Calculated properties

In the lab, GaAs (F-43m) shows a volume of 22.59 Å³/atom (diffraction). When wurtzite GaAs (P63mc) is calculated with Tersoff (force field), the volume per atom is 22.6 Å^3/atom.
We ran DFT-PBEsol on the Zr-Co-Cu compound Zr2CoCu (#6) (+0.75% uniaxial deformation along [001]) and found that its volume per atom is 16.4 Å^3/atom.